Calculated properties

r2SCAN0 run on CaMgCl4 [C2/m, monoclinic], +1% strain applied along the [010] axis finished: computed energy gap = 7.58 eV
DFT (PBE) run on LaNi3Si2 [Imma] finished: V/N = 14.8 Å3/atom
DFT (PBE) run on AlInAsSb [Pmm2, orthorhombic] finished: V/N = 29.9 Å3/atom
EAM (force field) run on trinickel aluminide [P-6m2, hexagonal] finished: V/N = 11.6 Å3/atom
PET-MAD-S 1.6 (machine-learned potential) run on cubic perovskite SrNbO3 [Pm-3m, cubic], (001) biaxial strain, ε = +0.5% finished: V/N = 13.3 Å3/atom [experimental value: unstrained SrNbO3 (Pnma): volume 13.07 Å³/atom (diffraction)]
DFT (PBE) run on HgZnS2 [P3m1, trigonal] finished: Hill-averaged shear modulus GH = 20.93 GPa, isotropic Young's modulus in the Voigt–Reuss–Hill (VRH) scheme = 55.96 GPa, c11 = 80.99 GPa, c12 = 42.45 GPa, c13 = 39.55 GPa, c33 = 114.9 GPa
GW (G₀W₀@PBE) run on ZrSiC2 [P3m1, trigonal] finished: computed energy gap = 1.55 eV
LDA (VWN) run on platinum(IV) selenide, nanosheet, uniaxially strained in-plane by +0.5%, normal to a shortest lattice vector finished: mh* (harmonic average over directions) = 3.398 m_e
DFT-LDA run on NaLi2F3 [P2/m] finished: electron effective mass = 0.73 m_e
WC run on PbSeO3, sheet, +1.5% biaxial strain in its plane finished: E_vac − E_VBM = 6.00 eV
DFT (PBEsol) run on LiCoOSe [R3m, rhombohedral], at 4.5 gigapascals finished: cell length a = 3.110 Å, unit cell dimension c = 16.44 Å, ρ = 5.816 g/cc, mean nearest-neighbour distance = 2.059 Å, minimum first-shell coordination distance d_min of Co = 2.108 Å, maximum distance from Co to its first-shell neighbors = 2.225 Å
MACE-MPA-0 (machine-learned potential) run on WMo4C5 [Amm2], +1.6% biaxial strain in the (001) plane finished: total energy per atom referenced to zero strain = 12.05 meV per atom, half-trace of the in-plane stress tensor (compression negative) = 11.58 GPa
PBE+U run on K2Ti4Mn2O13 [C2/m, monoclinic] finished: formation energy = -2.85 eV per atom
MACE-MPA-0 (machine-learned potential) run on cadmium zirconate [R3c, rhombohedral] finished: bulk modulus K = 159 GPa
DFT (PBEsol) run on Ti3SiO8 [C2/m, monoclinic] finished: V/N = 9.7 Å3/atom
DFT (PBE) run on copper(II) oxide [P4_2/mmc, tetragonal] finished: cell length a = 2.958 Å, unit cell dimension c = 5.179 Å, ρ = 5.830 g/cc, mean nearest-neighbour distance = 1.966 Å, minimum first-shell coordination distance d_min of Cu = 1.966 Å, maximum distance from Cu to its first-shell neighbors = 1.966 Å [experimental value: CuO (tenorite, C2/c): density 6450 kg/m³]
DFT (PBEsol) run on InGa2As3 [P3m1, trigonal] finished: lowest zone-center optical phonon frequency (negative if imaginary) = 42.17 cm⁻¹
MACE-MPA-0 (machine-learned potential) run on Li2HCl [R-3m, rhombohedral], +2% strain applied along the [1-100] axis finished: V/N = 13.4 Å3/atom
DFT (PBEsol) run on HfZrN2 [Pmma, orthorhombic] finished: density of states within about 0.4 eV of the Fermi energy = 0.252 states/eV per atom, energy relative to the ordered P-6m2 structure = 3.412 meV per atom
revTPSS run on TaIrAl2 [I-4m2], -2.4% uniaxial strain along [110] finished: computed energy gap = 0.00 eV
DFT (PBEsol) run on Fe2PtNi [Pmmm] finished: total magnetic moment per atom = 1.60 μB/atom
DFT (PBE) run on LaMnPd [Imma, orthorhombic], constrained to the LaMnCo lattice finished: total magnetic moment per atom = 0.94 μB/atom
DFT (PBEsol) run on O3-NaCoO2 [R-3m], -3% uniaxial strain along [0001] (remark: doubtful) finished: average high-frequency dielectric constant = 8.332, direction-averaged n(0) = 2.887
DFT (PBEsol) run on Sc3In3GaN7 [R3m, rhombohedral], (0001) biaxial strain, ε = +0.75% finished: electron effective mass = 0.31 m_e
HSE03 run on HfTiSi2O8 [Immm, orthorhombic] finished: computed energy gap = 2.70 eV
MACE-MPA-0 (machine-learned potential) run on Mn2CoNiSb2 [R3m] finished: Hill-averaged shear modulus GH = 61.76 GPa, isotropic Young's modulus in the Voigt–Reuss–Hill (VRH) scheme = 155.9 GPa, c11 = 194.9 GPa, c12 = 69.25 GPa, c13 = 64.28 GPa, c33 = 197.3 GPa
GFN1-xTB (tight binding) run on NbW2ReS8 [Pmm2], -0.8% uniaxial strain along [001] (remark: doubtful: it relaxed to a cell whose proportions differ from the given one's by over 8%) finished: V/N = 16.4 Å3/atom
DFT (PBEsol) run on Au10CdSn [C2], -0.75% biaxial strain in the (001) plane finished: V/N = 17.7 Å3/atom
DFT (PBE) run on CuInAl [Amm2], +0.5% uniaxial strain along [100] finished: V/N = 17.7 Å3/atom
DFT (PBE) run on MnPt4Ni3 [P4mm, tetragonal] finished: V/N = 13.7 Å3/atom
DFT (PBE) run on TaSbS5 [I4mm, tetragonal] finished: formation energy = -0.19 eV per atom
DFT (PBE) run on Ag3CuI4 [R-3m] (remark: doubtful: the gap is so narrow that the bands may be inverted) finished: mh* (harmonic average over directions) = 0.653 m_e